First-principles data

Calculations on AlInMgO$_{4}$ (R3m) with mBJ yield an electron effective mass of 0.42 electron masses. Calculations on MnLi$_{2}$SiO$_{4}$ (Fmm2) ((100) plane strained biaxially by -1%) with PBEsol yield a magnetic moment of 0.00 μB per atom. With PBEsol, we obtain for AgMo (P2$_{1}$/m) a density of states within about 0.2 eV of the Fermi level of 0.527 states/eV per atom. Calculations on NiAl6 (R-3m) (-2.4% biaxial strain in the (0001) plane) with SevenNet-l3i5 (machine-learned potential) yield an energy relative to the unstrained cell of 7.769 meV/atom and a mean in-plane stress, positive in tension of -3.827 GPa. Calculations on kesterite SnZnCu$_{2}$S$_{4}$ ((001) plane strained biaxially by +1.6%) with PBEsol yield a strain normal to the (001) plane of -2.067 %. With HSE06@PBE, we obtain for Hf$_{2}$GaLiO$_{6}$ (Pmm2) a computed smallest direct gap of 3.349 eV. Calculations on Cs$_{3}$HBr$_{2}$ (P-6m2) with LDA yield a volume of 38.5 Å³ per atom. With PET-OMat-S (machine-learned potential), we obtain for W$_{3}$Ta$_{2}$N$_{5}$ (P-6m2) (remark: without LO-TO splitting) a highest zone-center phonon of 579 cm⁻¹. With PBEsol, we obtain for MoWO$_{6}$ (Cmcm) (Cmcm atomic arrangement with 67% mixed pairs) a computed band gap of 0.21 eV. With HSE06, we obtain for V$_{2}$STe$_{2}$ (P-6m2) (moments aligned ferromagnetically) a computed band gap of 0.00 eV. Calculations on Sr2IrO2S2 (Imm2) with PBE yield a magnetic moment of 0.04 μB per atom. Measurements on unstrained NiP2 (C2/c) find a volume of 14.50 Å³/atom (diffraction). Calculations on monoclinic NiP$_{2}$ (C2/c) ((100) plane strained biaxially by +1.6%) with r2SCAN yield a volume of 14.9 Å³ per atom. Calculations on MoWSeTe$_{3}$ (Pm) ((001) plane strained biaxially by +2%) with LDA yield a density of states within about 0.4 eV of the Fermi level of 0.362 states/eV per atom. Calculations on TiGe (Fm-3m) with PBEsol yield a density of states within about 0.2 eV of the Fermi level of 0.317 states/eV per atom, a mean Fermi velocity of 3.560 10⁵ m/s, a Drude plasma energy (mean over directions) of 2.453 eV and a resistivity times mean free path, ρλ (mean over directions) of 31.92 10⁻¹⁶ Ω m². With LDA, we obtain for AsN (Cmc2$_{1}$) an elastic Debye temperature of 398.7 K. Calculations on HfTaC$_{2}$ (R-3m) (with the lattice vectors of TaNbC$_{2}$) with PBEsol yield a resistivity times mean free path, ρλ (in the basal plane) of 10.07 10⁻¹⁶ Ω m² and a resistivity times mean free path, ρλ (along c) of 9.003 10⁻¹⁶ Ω m². With SevenNet-0 (machine-learned potential), we obtain for Li$_{2}$H (P-3m1) a lowest optical phonon at the zone centre (negative if imaginary) of 229.7 cm⁻¹. With PBE, we obtain for VO$_{2}$ (Pmc2$_{1}$) (with the lattice vectors of MnO$_{2}$) a density of states within about 0.4 eV of the Fermi level of 0.736 states/eV per atom and a largest spin moment on one atom of 0.678 μB. With HSE06@PBE, we obtain for SnZnO$_{2}$ (P2$_{1}$/m) a computed band gap of 2.01 eV. Calculations on NiBr$_{2}$ (R-3m) with rev-vdW-DF2 yield a magnetic moment of 0.00 μB per atom. Experiment gives AlGdO3 (Pnma) an ordered moment of 6.1 μB (for Gd, below 0.83 of the Néel temperature, neutron diffraction). With PBE, we obtain for AlGdO$_{3}$ (Pm-3m) a largest spin moment on one atom of 6.769 μB. With EAM (force field), we obtain for Al$_{5}$Co$_{2}$ (P6$_{3}$/mmc) ((0001) plane strained biaxially by -1.5%) an energy relative to the unstrained cell of 1.399 meV/atom and a mean in-plane stress, positive in tension of -1.159 GPa. Calculations on Sb$_{2}$AlAs$_{3}$ (I-4m2) with PBE+D3(BJ) yield a volume of 28.2 Å³ per atom. Calculations on WMnSb$_{2}$ (P-3m1) with LAK (remark: doubtful) yield a spin polarisation near the Fermi level of -38.77 %. With PBE+D3(BJ), we obtain for SnTe$_{2}$ (Fd-3m) ((001) plane strained biaxially by +1.5%) a density of states within about 0.4 eV of the Fermi level of 0.650 states/eV per atom and a mean in-plane stress, positive in tension of 0.391 GPa. With PBEsol, we obtain for SnZrMg$_{2}$O$_{6}$ (Fm-3m) (remark: doubtful) a hole mass (harmonic mean over directions) of 1.499 m_e. Calculations on Lu$_{2}$BiLaO$_{6}$ (P-3m1) with PBE yield a lowest optical phonon at the zone centre (negative if imaginary) of -51.07 cm⁻¹. Calculations on a two-dimensional (2D) nanosheet of Al$_{2}$SeS with PBEsol (remark: without LO-TO splitting) yield a highest zone-center phonon of 475 cm⁻¹. With PET-MAD-S 1.6+D3(BJ) (machine-learned potential), we obtain for AlB$_{3}$N$_{4}$ (Imm2) (under an applied pressure of 3 GPa) a volume of 9.7 Å³ per atom. Calculations on a sheet of HfTaTe4 (+1% biaxial strain in its plane) with PBE yield a mean distance to the nearest neighbour of 2.841 Å, a height between the outermost atoms of 3.599 Å, a shortest distance from Hf to its first shell of neighbours of 2.881 Å and a longest distance from Hf to its first shell of neighbours of 2.882 Å. With MACE-MPA-0 (machine-learned potential), we obtain for LuAgV4O12 (P-1) (remark: without LO-TO splitting) a highest zone-center phonon of 953 cm⁻¹. Experimentally, unstrained SiO2 (Fd-3m) has a volume of 15.04 Å³/atom (diffraction). With PBE, we obtain for SiO2 (Fd-3m) (+2% biaxial strain in the (110) plane) a volume of 17.7 Å³ per atom.